DFT results

K2Hg(CN)4 (potassium mercuricyanide) (Fd-3m, No. 227) by RPBE -> elastic constant C33 18.0 GPa, elastic constant C44 3.1 GPa, elastic constant C66 3.1 GPa
chalcopyrite zinc tin diarsenide (I-42d, No. 122) by optB88-vdW -> volume 26.1 Å³ per atom; vs observed: volume 25.04 Å³/atom (diffraction)
half-Heusler niobium iron antimonide by vdW-DF3-opt2 -> elastic constant C33 324 GPa, elastic constant C44 66.7 GPa, elastic constant C66 66.7 GPa
CuAs2O4 (copper(II) metaarsenite) (P4_2/mbc, No. 135) by r2SCAN+U -> spin moment of Cu 0.72 μB
EuF2 (europous fluoride) (Fm-3m, No. 225) by HSEsol -> theoretical band gap 2.43 eV
Bi2MnTe4 (manganese bismuth telluride) (R-3m, No. 166) by r2SCAN0 -> theoretical band gap 2.07 eV; vs observed: band gap 0.17 eV (single crystal, 30 K, infrared interband onset)
alpha-Mg3Bi2 (P-3m1) by vdW-DF-cx -> elastic constant C33 70.0 GPa, elastic constant C44 15.8 GPa, elastic constant C66 14.9 GPa
downeyite (selenious anhydride) by MACE-MPA-0 (a learned potential that was trained on PBE), at its own relaxed structure and not DFT's -> volume 16.0 Å³ per atom; vs observed: volume 14.65 Å³/atom (173 K, diffraction)
3R-zirconium(II) chloride by r²SCAN -> formation energy -1.96 eV per atom; vs observed: ZrCl2 (phase not stated): formation enthalpy -502 kJ/mol (298.15 K)
chalcopyrite copper aluminum selenide by BEEF-vdW -> formation energy -0.63 eV per atom
Na2Ti2Sb2O (I4/mmm, No. 139) by rev-vdW-DF2 -> volume 20.2 Å³ per atom; vs observed: volume 20.40 Å³/atom (diffraction)
antifluorite dilithium telluride (Fm-3m, No. 225) by PBE0 -> theoretical least direct gap 4.68 eV